{"compound": "AlB2-type niobium diboride", "method": "RPBE", "density of states N(E) averaged over approximately EF ± 0.4 eV [states/eV per atom]": 0.329}
{"compound": "cubic FeRe3Ti4", "space_group": "Im-3m, #229", "method": "GGA-PBEsol", "density of states N(E) averaged over approximately EF ± 0.4 eV [states/eV per atom]": 0.773, "G_VRH [GPa]": 99.20, "Young's modulus (Voigt–Reuss–Hill average) [GPa]": 261.1, "Γ-point frequency of the computational cell's topmost phonon branch [cm-1]": 323.5, "excess enthalpy over a mechanical mixture of Pm-3m TiRe and Pm-3m TiFe [meV/atom]": 26.92, "isotropic Poisson ratio (VRH)": 0.316}
{"compound": "face-centered cubic lanthanum", "method": "GGA-PBEsol", "density of states N(E) averaged over approximately EF ± 0.4 eV [states/eV per atom]": 1.648, "Γ-point frequency of the computational cell's topmost phonon branch [cm-1]": 102.2}
{"compound": "cubic ordered YSe0.75S0.25", "space_group": "Pm-3m, #221", "method": "DFT-LDA", "density of states N(E) averaged over approximately EF ± 0.4 eV [states/eV per atom]": 0.439, "G_VRH [GPa]": 39.75, "Young's modulus (Voigt–Reuss–Hill average) [GPa]": 105.0, "Γ-point frequency of the computational cell's topmost phonon branch [cm-1]": 252.8, "excess enthalpy over a mechanical mixture of Fm-3m YS and Fm-3m YSe [meV/atom]": 18.06, "isotropic Poisson ratio (VRH)": 0.321}
{"compound": "pyrite-type OsS2", "space_group": "Pa-3", "method": "GGA-PBE", "remark": "doubtful", "density of states N(E) averaged over approximately EF ± 0.4 eV [states/eV per atom]": 0.058}
{"compound": "tetragonal ordered Ba0.5Sr0.5", "space_group": "P4/mmm, #123", "method": "r2SCAN+D3(BJ)", "density of states N(E) averaged over approximately EF ± 0.4 eV [states/eV per atom]": 1.488}
{"compound": "TaW", "space_group": "Pm-3m", "method": "GGA-PBEsol", "density of states N(E) averaged over approximately EF ± 0.4 eV [states/eV per atom]": 0.675, "Γ-point frequency of the computational cell's topmost phonon branch [cm-1]": 201.7, "mixing energy relative to W and Ta in the Im-3m structure [meV/atom]": -107.9}
{"compound": "germanium (Ge)", "method": "DFT-LDA", "density of states N(E) averaged over approximately EF ± 0.4 eV [states/eV per atom]": 0.038, "G_VRH [GPa]": 50.14, "Young's modulus (Voigt–Reuss–Hill average) [GPa]": 122.1, "stiffness matrix element C11 [GPa]": 121.5, "stiffness matrix element C12 [GPa]": 47.50, "stiffness matrix element C44 [GPa]": 61.48, "experiment": "shear modulus 55.3 GPa, Young's modulus 130.3 GPa (cubic, 298 K), C11 124 GPa (diamond, 298 K, ultrasound), C12 48.3 GPa (single crystal, 300 K), C44 68.3 GPa (single crystal, 300 K)"}
{"compound": "hcp magnesium", "method": "PW91", "density of states N(E) averaged over approximately EF ± 0.4 eV [states/eV per atom]": 0.398, "orientationally averaged unscreened plasma frequency [eV]": 7.742, "unscreened plasma energy in the basal plane [eV]": 7.506, "Drude ħω_p (c-axis component) [eV]": 8.195, "direction-averaged resistivity scaling figure of merit (ρ0λ) [10⁻¹⁶ Ω m²]": 9.496, "in-plane ρ0 × λ (⊥ c) [10⁻¹⁶ Ω m²]": 9.868}
{"compound": "rhombohedral sodium (Na)", "space_group": "R-3m, #166", "method": "GGA-PBEsol", "density of states N(E) averaged over approximately EF ± 0.4 eV [states/eV per atom]": 0.473}
{"compound": "rock-salt TiN", "space_group": "Fm-3m", "method": "GGA-PBEsol", "density of states N(E) averaged over approximately EF ± 0.4 eV [states/eV per atom]": 0.402, "orientationally averaged unscreened plasma frequency [eV]": 7.925, "direction-averaged resistivity scaling figure of merit (ρ0λ) [10⁻¹⁶ Ω m²]": 5.929, "experiment": "plasma energy 7 eV"}
{"compound": "cubic N4ScZr3", "space_group": "Pm-3m, #221", "method": "GGA-PBE", "remark": "doubtful", "density of states N(E) averaged over approximately EF ± 0.4 eV [states/eV per atom]": 0.287}